| Formula | Symmetry | Case | Method | Result | experimental value |
|---|---|---|---|---|---|
| Al₂InAs₃ | No. 44 | under uniaxial strain of -1% in the [001] direction | HSE06@PBE | calculated smallest direct gap 1.859 eV | - |
| Cu2TiCl6 | R3 | - | HSE06+D3(BJ) | calculated smallest direct gap 2.066 eV | - |
| IrCo₃Ti₄As₄ | No. 215 | - | HSE | calculated smallest direct gap 1.373 eV; median energy of the optical transitions 4.438 eV | - |
| Bi₄Ge₃O₁₂ | No. 139 | - | HSE06+D3(BJ) | calculated smallest direct gap 3.399 eV | Bi4Ge3O12 (eulytite, I-43d): band gap 4.1 eV (298 K, approximate) |
| HgB₂GeO₆ | No. 148 | - | r²SCAN | calculated smallest direct gap 2.898 eV | - |
| LiCu3ZrTe4 | P-43m | - | HSE03 | calculated smallest direct gap 2.494 eV; median energy of the optical transitions 4.865 eV | - |
| Al₂MgGeO₆ | No. 164 | -1.6% equibiaxial strain in (0001) | HSE06+D3 | calculated smallest direct gap 2.115 eV; energy relative to the unstrained cell 7.977 meV/atom; mean in-plane stress, positive in tension -7.527 GPa | - |
| BaLi4Sb2 | R-3m | - | r2SCAN+rVV10 | calculated smallest direct gap 1.498 eV | - |
| Zn₃NaKO₄ | No. 8 | (001) in-plane biaxial strain of +2.25%, no out-of-plane cell relaxation | r²SCAN | calculated smallest direct gap 1.618 eV | - |
| SnGeO2 | Pc | - | rev-vdW-DF2 | calculated smallest direct gap 2.205 eV | - |
| NbNaO₃ | No. 221 | 2 GPa | HSE | calculated smallest direct gap 3.877 eV | NbNaO3 (Pbcm) at ambient pressure: smallest direct gap 4.45 eV (295 K, spectroscopic ellipsometry) |
| Ba₅Se₂S₂Te | No. 71 | - | M05 | calculated smallest direct gap 3.924 eV | - |